First-principles data

Zn3(TeO3)2Cl2 (C2/m, no. 12) by r²SCAN+rVV10 => volume per atom 17.0 Å3/atom
Cr3P (chromium phosphide) (I-4, no. 82) by r2SCAN => volume per atom 12.9 Å3/atom
AgGa(Te1−xSx)2 (x = 0.25) (I-42d, no. 122), random alloy by r²SCAN+rVV10 => volume per atom 27.6 Å3/atom
NiTi3S6 (P-31c) by r2SCAN => volume per atom 17.1 Å3/atom [lab value: volume = 16.95 Å³/atom (diffraction)]
Sr0.5Ca1.5SiO4 (P21/c), random alloy by r2SCAN => volume per atom 12.7 Å3/atom
CrVS4 (chromium vanadium sulfide) (C2, no. 5) by r²SCAN+rVV10 => volume per atom 18.5 Å3/atom
spinel Cu2GeO4 (I4_1/amd, no. 141) by r2SCAN => volume per atom 10.8 Å3/atom
Cu2GeSe2.267S0.733 (Imm2, no. 44), random alloy by r2SCAN => volume per atom 20.7 Å3/atom
Ba2LaNb0.5Bi0.5O6 (C2/m, no. 12), random alloy by r2SCAN => volume per atom 16.6 Å3/atom
Ba4Te3 (R-3m) by r²SCAN+rVV10 => volume per atom 48.2 Å3/atom
Sr3CaIrO6 (strontium calcium iridium oxide) (R-3c, no. 167) by r2SCAN => volume per atom 14.3 Å3/atom
Ag0.25Hf0.75 (P63/mmc), random alloy by r2SCAN => volume per atom 20.9 Å3/atom
SnxMn1−xS (x = 0.875) (Pnma, no. 62), random alloy by r²SCAN+rVV10 => volume per atom 23.9 Å3/atom
LiNbxTa1−xO3 (x = 0.875) (R3c, no. 161), random alloy by r2SCAN => volume per atom 10.6 Å3/atom
MoxW1−xS2 (x = 0.641) (R3m, no. 160), random alloy by r²SCAN+rVV10 => volume per atom 18.1 Å3/atom
BxMn1−xN (x = 0.967) (P6_3/mmc, no. 194), random alloy by r²SCAN+rVV10 (remark: The cell didn't keep the structure that is given, since its atoms moved up to 1.1 Å from their sites, so its values are those of a distorted form) => volume per atom 9.1 Å3/atom